First-principles data

1. ordered MgS₀.₅Te₀.₅ (P3m1), at 1 GPa: DFT (r2SCAN) a-axis lattice constant 4.257 Å, cell parameter along the c axis 6.924 Å, ρ_calc 3.183 g cm⁻³, average nearest-neighbor distance ⟨dNN⟩ 2.521 Å, minimum distance from S to its nearest neighbors 2.428 Å, longest S–neighbour distance in the first coordination sphere 2.528 Å
2. ordered Cs₂AuSb₀.₅P₀.₅ (Amm2): DFT (r2SCAN) a-axis lattice constant 7.037 Å, length of lattice vector b 11.38 Å, cell parameter along the c axis 7.784 Å, ρ_calc 5.747 g cm⁻³, average nearest-neighbor distance ⟨dNN⟩ 3.068 Å
3. CaLuRh₂ (Cmmm): DFT (r2SCAN) a-axis lattice constant 4.740 Å, length of lattice vector b 4.746 Å, cell parameter along the c axis 6.797 Å, ρ_calc 9.141 g cm⁻³, average nearest-neighbor distance ⟨dNN⟩ 2.878 Å, average distance from Lu to its 8 nearest neighbors 2.839 Å
4. PNO (Cc), -1.5% biaxial strain in the (001) plane: DFT (r2SCAN) a-axis lattice constant 6.450 Å, length of lattice vector b 6.467 Å, cell parameter along the c axis 4.607 Å, ρ_calc 2.756 g cm⁻³, average nearest-neighbor distance ⟨dNN⟩ 1.567 Å, minimum distance from N to its nearest neighbors 1.552 Å
5. zinc blende HgTe, +3% uniaxial strain along [111]: DFT (r2SCAN) a-axis lattice constant 6.610 Å, ρ_calc 7.556 g cm⁻³, average nearest-neighbor distance ⟨dNN⟩ 2.859 Å, minimum distance from Hg to its nearest neighbors 2.859 Å, longest Hg–neighbour distance in the first coordination sphere 2.875 Å, mean strain normal to the load axis -0.824 % [measured: unstrained HgTe (F-43m): a = 6.453 Å, density 8.17 g/cm³]
6. Pt₃Se₄Te₂ (P3m1), at 0.5 GPa: r2SCAN+D3(BJ) a-axis lattice constant 3.849 Å, cell parameter along the c axis 15.19 Å, ρ_calc 9.857 g cm⁻³, average nearest-neighbor distance ⟨dNN⟩ 2.572 Å, minimum distance from Se to its nearest neighbors 2.540 Å, longest Se–neighbour distance in the first coordination sphere 2.566 Å
7. NiAs-type TiSe (P63/mmc), -2% biaxial strain in the (11-20) plane: DFT (r2SCAN) a-axis lattice constant 3.395 Å, cell parameter along the c axis 6.612 Å, ρ_calc 6.254 g cm⁻³, average nearest-neighbor distance ⟨dNN⟩ 2.567 Å, minimum distance from Ti to its nearest neighbors 2.567 Å, longest Ti–neighbour distance in the first coordination sphere 2.586 Å [measured: unstrained TiSe (NiAs type, P63/mmc): a = 3.572, c = 6.205 Å]
8. TaIr₂Cu (I4/mmm), -1.6% biaxial strain in the (001) plane: DFT (r2SCAN) a-axis lattice constant 3.947 Å, cell parameter along the c axis 7.342 Å, ρ_calc 18.26 g cm⁻³, average nearest-neighbor distance ⟨dNN⟩ 2.695 Å, minimum distance from Ir to its nearest neighbors 2.695 Å, longest Ir–neighbour distance in the first coordination sphere 2.791 Å
9. CsTlInNbTe₄ (I222): DFT (r2SCAN) a-axis lattice constant 8.250 Å, length of lattice vector b 8.405 Å, cell parameter along the c axis 9.238 Å, ρ_calc 5.472 g cm⁻³, average nearest-neighbor distance ⟨dNN⟩ 2.962 Å
10. BaCu₂O₂ (I4₁/amd): DFT-PBEsol a-axis lattice constant 5.671 Å, cell parameter along the c axis 9.973 Å, ρ_calc 6.138 g cm⁻³, average nearest-neighbor distance ⟨dNN⟩ 1.978 Å, average distance from Ba to its 6 nearest neighbors 2.755 Å [measured: a = 5.722, c = 10.064 Å (diffraction)]
11. Si₂Ge₃C (Imm2), at 5 GPa: DFT (r2SCAN) a-axis lattice constant 3.621 Å, length of lattice vector b 10.97 Å, cell parameter along the c axis 5.166 Å, ρ_calc 4.630 g cm⁻³, average nearest-neighbor distance ⟨dNN⟩ 2.112 Å, minimum distance from C to its nearest neighbors 1.976 Å
12. Zr₃SiO₈ (I4̄2m): DFT (r2SCAN) a-axis lattice constant 4.966 Å, cell parameter along the c axis 10.46 Å, ρ_calc 5.535 g cm⁻³, average nearest-neighbor distance ⟨dNN⟩ 1.887 Å, average distance from Zr to its 4 nearest neighbors 2.070 Å
13. ordered Ga₀.₅Al₀.₅BN₂ (R3m), +1% biaxial strain in the (0001) plane: DFT (r2SCAN) a-axis lattice constant 2.896 Å, cell parameter along the c axis 28.22 Å, ρ_calc 4.238 g cm⁻³, average nearest-neighbor distance ⟨dNN⟩ 1.667 Å, minimum distance from Ga to its nearest neighbors 1.868 Å, longest Ga–neighbour distance in the first coordination sphere 1.933 Å
14. ordered Ba₀.₅Ca₀.₅As (P6̄m2), +2% uniaxial strain along [1-100]: hybrid DFT (HSE06) a-axis lattice constant 4.843 Å, cell parameter along the c axis 6.348 Å, ρ_calc 4.272 g cm⁻³, average nearest-neighbor distance ⟨dNN⟩ 2.863 Å, minimum distance from As to its nearest neighbors 2.526 Å, longest As–neighbour distance in the first coordination sphere 2.526 Å
15. PdCu₄ (I4/m), +2.25% uniaxial strain along [001]: DFT (r2SCAN) a-axis lattice constant 5.711 Å, cell parameter along the c axis 3.757 Å, ρ_calc 9.775 g cm⁻³, average nearest-neighbor distance ⟨dNN⟩ 2.509 Å, minimum distance from Pd to its nearest neighbors 2.578 Å, longest Pd–neighbour distance in the first coordination sphere 2.610 Å
16. BaMn₂As₂O (P4/mmm): DFT-PBEsol a-axis lattice constant 4.039 Å, ρ_calc 6.465 g cm⁻³, average nearest-neighbor distance ⟨dNN⟩ 2.409 Å
17. cotunnite (PbCl2) (Pnma), at 2 GPa: DFT (r2SCAN) a-axis lattice constant 7.479 Å, length of lattice vector b 4.489 Å, cell parameter along the c axis 8.968 Å, ρ_calc 6.135 g cm⁻³, average nearest-neighbor distance ⟨dNN⟩ 2.875 Å, minimum distance from Pb to its nearest neighbors 2.874 Å [measured: PbCl2 (Pnma): a = 7.605 Å (compiled crystal data, on the paper's own axes); PbCl2 (cotunnite, Pnma) at ambient pressure: density 5.85 g/cm³]
18. MgZrBi (P4/nmm): DFT (r2SCAN) a-axis lattice constant 4.404 Å, cell parameter along the c axis 7.555 Å, ρ_calc 7.354 g cm⁻³, average nearest-neighbor distance ⟨dNN⟩ 3.022 Å, average distance from Mg to its 9 nearest neighbors 3.146 Å
19. MoAs (P-6m2): DFT (r2SCAN) a-axis lattice constant 3.351 Å, cell parameter along the c axis 3.327 Å, ρ_calc 8.772 g cm⁻³, average nearest-neighbor distance ⟨dNN⟩ 2.551 Å, average distance from As to its 6 nearest neighbors 2.551 Å
20. LaPtIn₃ (I4mm), +2% biaxial strain in the (001) plane: DFT (r2SCAN) a-axis lattice constant 4.616 Å, cell parameter along the c axis 11.71 Å, ρ_calc 9.029 g cm⁻³, average nearest-neighbor distance ⟨dNN⟩ 2.804 Å, minimum distance from In to its nearest neighbors 2.594 Å, longest In–neighbour distance in the first coordination sphere 3.264 Å
21. ordered Zr₁.₅Ti₀.₅PSe₂ (Pm): r2SCAN+D3(BJ) a-axis lattice constant 6.376 Å, length of lattice vector b 3.683 Å, cell parameter along the c axis 9.383 Å, ρ_calc 5.413 g cm⁻³, average nearest-neighbor distance ⟨dNN⟩ 2.597 Å, angle between the a and c axes of the conventional cell 103.1 deg
22. ordered Sn₀.₃₇₅Si₀.₁₂₅Ge₀.₅ (Amm2), +0.5% biaxial strain in the (100) plane: DFT (r2SCAN) a-axis lattice constant 4.219 Å, length of lattice vector b 8.507 Å, cell parameter along the c axis 12.09 Å, ρ_calc 5.164 g cm⁻³, average nearest-neighbor distance ⟨dNN⟩ 2.541 Å, minimum distance from Si to its nearest neighbors 2.520 Å
23. ordered Zr₀.₅Ti₁.₅N (Imma), at 4 GPa: DFT (r2SCAN) a-axis lattice constant 6.158 Å, length of lattice vector b 6.951 Å, cell parameter along the c axis 7.295 Å, ρ_calc 5.591 g cm⁻³, average nearest-neighbor distance ⟨dNN⟩ 2.090 Å, minimum distance from Zr to its nearest neighbors 2.174 Å
24. α-TiPt, +2% biaxial strain in the (001) plane: DFT (r2SCAN) a-axis lattice constant 4.694 Å, length of lattice vector b 2.816 Å, cell parameter along the c axis 4.781 Å, ρ_calc 12.77 g cm⁻³, average nearest-neighbor distance ⟨dNN⟩ 2.727 Å, minimum distance from Ti to its nearest neighbors 2.727 Å [measured: TiPt (Pmma): a = 4.59 Å (powder, X-ray diffraction, on the paper's own axes)]
25. PdPtNi₂GeSi (P4mm): DFT (r2SCAN) a-axis lattice constant 3.577 Å, cell parameter along the c axis 6.120 Å, ρ_calc 11.02 g cm⁻³, average nearest-neighbor distance ⟨dNN⟩ 2.345 Å, average distance from Pt to its 13 nearest neighbors 2.781 Å, average distance from Pd to its 13 nearest neighbors 2.833 Å
26. Y₂IrAuC (P4/mmm): DFT (r2SCAN) a-axis lattice constant 5.010 Å, cell parameter along the c axis 3.835 Å, ρ_calc 9.989 g cm⁻³, average nearest-neighbor distance ⟨dNN⟩ 2.400 Å, average distance from Au to its 22 nearest neighbors 3.605 Å
27. chalcostibite CuSbS2 (Pnma), at 2 GPa: DFT (r2SCAN) a-axis lattice constant 6.017 Å, length of lattice vector b 3.758 Å, cell parameter along the c axis 14.32 Å, ρ_calc 5.118 g cm⁻³, average nearest-neighbor distance ⟨dNN⟩ 2.314 Å, minimum distance from Cu to its nearest neighbors 2.262 Å [measured: CuSbS2 (Pnma): a = 6.016, b = 3.797, c = 14.499 Å (powder XRD, on the paper's own axes); CuSbS2 (chalcostibite, Pnma) at ambient pressure: density 4.95 g/cm³]
28. ordered Sr₀.₅Ca₀.₅Br (R3̄m): DFT (r2SCAN) a-axis lattice constant 4.364 Å, cell parameter along the c axis 29.36 Å, ρ_calc 2.957 g cm⁻³, average nearest-neighbor distance ⟨dNN⟩ 3.080 Å
29. InFeB₂O₆ (R3̄), +1% uniaxial strain along [11-20]: hybrid DFT (HSE06) (remark: not the ground state) a-axis lattice constant 4.729 Å, cell parameter along the c axis 14.99 Å, ρ_calc 4.914 g cm⁻³, average nearest-neighbor distance ⟨dNN⟩ 1.519 Å, minimum distance from B to its nearest neighbors 1.374 Å, longest B–neighbour distance in the first coordination sphere 1.376 Å
30. Cs2VOF5 (I4mm): DFT (r2SCAN) a-axis lattice constant 6.277 Å, cell parameter along the c axis 9.208 Å, ρ_calc 3.916 g cm⁻³, average nearest-neighbor distance ⟨dNN⟩ 2.098 Å
31. Ta₂O₅ (Pmmn), +4.5% biaxial strain in the (001) plane: DFT (r2SCAN) a-axis lattice constant 4.009 Å, length of lattice vector b 13.59 Å, cell parameter along the c axis 3.839 Å, ρ_calc 7.018 g cm⁻³, average nearest-neighbor distance ⟨dNN⟩ 1.972 Å, minimum distance from O to its nearest neighbors 1.921 Å [measured: unstrained Ta2O5 (phase not stated): density 8.2 g/cm³ (given as specific gravity)]
32. Fe₂CoGe (C2/m): DFT (r2SCAN) a-axis lattice constant 5.107 Å, length of lattice vector b 5.108 Å, cell parameter along the c axis 3.749 Å, ρ_calc 8.260 g cm⁻³, average nearest-neighbor distance ⟨dNN⟩ 2.553 Å, average distance from Ge to its 12 nearest neighbors 2.587 Å